formula & space group & measured & theory & volume [Å³ per atom] \\
\hline
BiCdO₂Cl & P2₁/m, No. 11 & volume = 18.65 Å³/atom (293 K, diffraction) & PBE+D3 & 19 \\
Ni2B & I4/mcm & volume = 8.82 Å³/atom (diffraction) & r2SCAN+D4 & 8 \\
FeGe(OH)₆ & P1, No. 1 & - & PBE0 & 8 \\
epsilon-Cu₃Sn & Cmcm, No. 63 & volume = 14.27 Å³/atom (293 K, diffraction) & PET-OMat (a learned potential that was trained on PBE), at its own relaxed structure and not DFT's & 14 \\